MACE-MPA-0 (machine-learned potential) run on CrNiSb2 [P63/mmc] (remark: not the ground state) finished: formation energy = 0.06 eV per atom
r²SCAN run on TlNaZn3O4 [Cm] finished: density = 6.493 g/cm³, mean distance to the nearest neighbour = 2.052 Å, lattice constant a = 11.96 Å, lattice constant b = 3.421 Å, lattice constant c = 8.389 Å, β of the conventional cell = 133.4 °
GGA-PBEsol run on RbCsH2Cl4 [I422], at 1 GPa finished: volume = 25.6 Å³ per atom
r²SCAN run on GaSr2Se4 [P21/c] finished: lowest optical phonon at the zone centre (negative if imaginary) = 21.79 cm⁻¹
r²SCAN run on CuIrO4 [Cmmm] finished: net magnetic moment = 0.23 μB per atom
SevenNet-0 (machine-learned potential) run on HfMoFe [Imma] finished: volume = 16.1 Å³ per atom
r²SCAN run on HfSn2O4 [P42/mbc] finished: bulk modulus = 64 GPa
HSE06+D3 run on TiSnBr6 [C2/m] finished: calculated smallest direct gap = 1.437 eV, shear modulus (Hill average) = 8.82 GPa, Young's modulus (Hill average) = 22.20 GPa, Poisson's ratio (Hill average) = 0.258
r2SCAN+D3(BJ) run on C10H7N3 [P-1], +1.2% biaxial strain in the (010) plane finished: lattice constant a = 6.721 Å, lattice constant b = 6.810 Å, lattice constant c = 9.485 Å, density = 1.375 g/cm³, mean distance to the nearest neighbour = 1.149 Å, shortest distance from H to its first shell of neighbours = 1.013 Å
r2SCAN+D3(BJ) run on C14H10Br2 [P21/c], at 1 GPa finished: volume = 10.4 Å³ per atom [experimental value: C14H10Br2 (P21/c) at ambient pressure: volume = 11.83 Å³/atom (293 K, diffraction)]
DSH run on TlNa2AsO4 [I-42m], on the lattice of Na2TlPO4 finished: calculated band gap = 5.52 eV
r2SCAN+D3(BJ) run on C28H10F8S4 [P21/c] finished: volume = 11.3 Å³ per atom [experimental value: volume = 11.56 Å³/atom (153 K, diffraction)]
DFT-LDA run on AgNCO [Cmcm] finished: volume = 13.4 Å³ per atom
BLYP run on NaMgSbCl6 [P312] finished: lowest optical phonon at the zone centre (negative if imaginary) = 44.98 cm⁻¹
r2SCAN+rVV10 run on GaBNSb [P3m1] finished: density = 5.836 g/cm³, mean distance to the nearest neighbour = 1.993 Å, lattice constant a = 3.259 Å, lattice constant c = 20.07 Å, mean distance from the Ga site to its first shell of neighbours = 2.800 Å
SCAN run on chalcopyrite CuBSe2 [I-42d], at 6 GPa finished: mean electron effective mass = 0.41 electron masses
HSE12s run on Ni3Pd3GeSi5 [P4mm], -3.6% uniaxial strain along [110] finished: calculated band gap = 0.00 eV
WC run on CuGe2Sb3 [Cc], at 1 GPa finished: density of states within about 0.4 eV of the Fermi level = 0.169 states/eV per atom
rev-vdW-DF2 run on CIN [Pmmn] finished: calculated band gap = 3.77 eV
GGA-PBEsol run on RhSrBaH5 [Imm2], +2.4% uniaxial strain along [100] finished: hole mass (harmonic mean over directions) = 1.098 m_e, energy relative to the unstrained cell = 0.910 meV/atom, uniaxial stress, positive in tension = 1.069 GPa
MN12-SX run on YNa2KCl6 [R3], +3% biaxial strain in the (0001) plane, other dimensions held finished: calculated band gap = 5.94 eV
SCAN+rVV10 run on La5Ag2Sn [I4/mcm] finished: density of states within about 0.4 eV of the Fermi level = 1.163 states/eV per atom
r2SCAN+D3(BJ) run on InCs2H5 [P4/mmm] finished: mean electron effective mass = 0.42 electron masses
PET-OMat-S (machine-learned potential) run on NiCu2Sn4 [R-3m] finished: bulk modulus = 79 GPa